r2SCAN gives double perovskite strontium copper tellurate ((001) in-plane biaxial strain of +1.6%) a strain normal to the (001) plane of -1.974 %.

Measurements on unstrained BP (F-43m) find a volume of 11.77 Å³/atom (diffraction). PBE gives wurtzite boron phosphide ((0001) in-plane biaxial strain of -1%) a volume of 12 Å³/atom.

SevenNet-0 (machine-learned potential) gives Hg2SSe (space group P3m1) (-1% biaxial strain in the (0001) plane) a volume of 29 Å³/atom.

PET-OMat-S (machine-learned potential) gives PtPdNi2Si4 (space group Pm) a volume of 14 Å³/atom.

PBE gives Nb5P6 (space group P63/mcm) (+1.5% biaxial strain in the (0001) plane, other dimensions held) a density of states within about 0.4 eV of the Fermi level of 0.471 states/eV per atom.

LDA predicts that the Mn-Fe-Ni compound MnFeNi6 (space group P4/mmm, #123) has a magnetic moment of 1.1 μB/atom.

PBE gives titanium tantalum vanadium silicide (Ti2TaVSi4) (space group Pmm2, #25) a density of 6.237 g/cm³, a mean distance to the nearest neighbour of 2.569 Å, a lattice constant a of 3.494 Å, a lattice constant b of 7.561 Å, a lattice constant c of 4.433 Å and a mean distance from the Ta site to its 12 nearest neighbours of 2.774 Å.

LDA predicts that PbSi5Ge4C2 (space group Cm, #8) ((001) in-plane biaxial strain of +1.5%, no out-of-plane cell relaxation) has a density of states within about 0.4 eV of the Fermi level of 0.119 states/eV per atom.

PBE predicts that samarium zinc silicide (SmZnSi) (space group P4/nmm, #129) (-1.5% uniaxial strain parallel to [100]) has a volume of 21 Å³/atom.

PET-OMat-S (machine-learned potential) gives B2NSb (space group P3m1, #156) a lowest optical phonon at the zone centre (negative if imaginary) of -124.2 cm⁻¹.

LDA gives perovskite cesium cadmium fluoride ((001) in-plane biaxial strain of -2.4%) (remark: doubtful) a hole mass (harmonic mean over directions) of 0.858 m_e.

HSE06 predicts that TiPbCaSrO6 (space group I-4, #82) ((001) in-plane biaxial strain of -2.25%) has a calculated band gap of 3.2 eV.